compound  space group  case  method  remark  result  experimental value
HfZr2NbO8  Pmm2  -  GGA-PBE  -  density of states within about 0.4 eV of the Fermi level 0.259 states/eV per atom  -
Ge3IrLa  I4mm  +1% biaxial strain parallel to (001)  r2SCAN+rVV10  -  density of states within about 0.2 eV of the Fermi level 0.301 states/eV per atom  -
CrN8W7  P3m1  -  GGA-PBEsol  -  formation energy -0.4 eV/atom  -
Cd3Co3Mg2O8  Pm  -  GGA-PBEsol  not the ground state  magnetic moment 0.6 μB/atom  -
Cl6K2W  Fm-3m  -  PW91  -  volume 28 Å³/atom  -
LaNO4  I41/amd  -  GGA-PBE  -  calculated band gap 3.4 eV  -
filled skutterudite LaOs4P12  Im-3  -  PET-MAD-S 1.6 (machine-learned potential)  -  formation energy -0.7 eV/atom  -
high-temperature clinoenstatite (MgSiO3)  C2/c  -2% uniaxial strain along [010]  PET-OMAD-S (machine-learned potential)  -  volume 11 Å³/atom  unstrained MgSiO3 (Pbca): volume 10.42 Å³/atom (diffraction)
TiSi5N8  F-43m  -  GFN1-xTB (tight binding)  -  bulk modulus 216 GPa  -
SnSi2Ge3  Cc  +1.5% biaxial strain in the (001) plane  r²SCAN  -  hole mass (harmonic mean over directions) 0.106 m_e; energy relative to the unstrained cell 5.452 meV/atom; mean in-plane stress, positive in tension 2.545 GPa  -
TaTe4  P4/mcc  -  GGA-PBE  -  bulk modulus 32 GPa  -
O3SiSn  Cm  -  PW91  doubtful: it includes the strain energy of another functional's geometry  formation energy -1.9 eV/atom  -
ZrCl4  P2/c  -  DFT-LDA  doubtful: the pseudopotential, basis or grid may have caused an error  electron effective mass 3.62 m_e  -
C2Mo2N3Nb3  Amm2  -  SevenNet-0 (machine-learned potential)  -  volume 11 Å³/atom  -
SSeW  -  ultrathin sheet, uniaxial strain of +4% parallel to the shortest primitive vector  r²SCAN  -  hole mass (harmonic mean over directions) 1.874 m_e; energy relative to the unstrained cell 18.16 meV/atom; uniaxial stress, positive in tension 4.606 N/m  -
As2Te3  -  ultrathin sheet, under an in-plane biaxial strain of -0.8%  CHGNet 0.3.0 (machine-learned potential)  without LO-TO splitting  highest zone-center phonon 188 cm-1  -